First-principles data

Formula, Space group, System, Functional, Remark, Magnetic moment per atom [μB per atom], experiment
PdNi2Ga, P4/mmm, +1.6% biaxial strain in the (110) plane, HSEsol, -, 0.32, -
VFePt2, P4/mmm, -, WC, doubtful, 0.23, -
FrFeF6, R-3, on the lattice of FrOsF6, HSE06 hybrid DFT, -, 0.38, -
FePd3, R-3m, -, r2SCAN meta-GGA, -, 1.11, FePd3 (Pm-3m): saturation moment per atom = 1.147 μB (experimental moment per unit cell)
full-Heusler VRu2Si, -, at 2.5 GPa, DFT-LDA, not the ground state, 0.16, -
MnW3B8, Fmmm, -, GGA-PBEsol, not the ground state, 0.27, -
Nb2Mn3Sn, R-3m, -, r2SCAN meta-GGA, -, 0.95, -
Ca2MgCo2, Immm, on the lattice of Ca2MgRh2, GGA-PBEsol, -, 0.27, -
LaCr2Ge2C, P4/mmm, -, r2SCAN meta-GGA, -, 0.61, -
LaFe2Ga2, I4/mmm, -, GGA-PBEsol, -, 0.67, -
Ti4CoAg, P4/mmm, -, GGA-PBEsol, -, 0.06, -
NbAl2Mn3, P4/mmm, on the lattice of HfAl2Mn3, HSE06 hybrid DFT, -, 1.67, -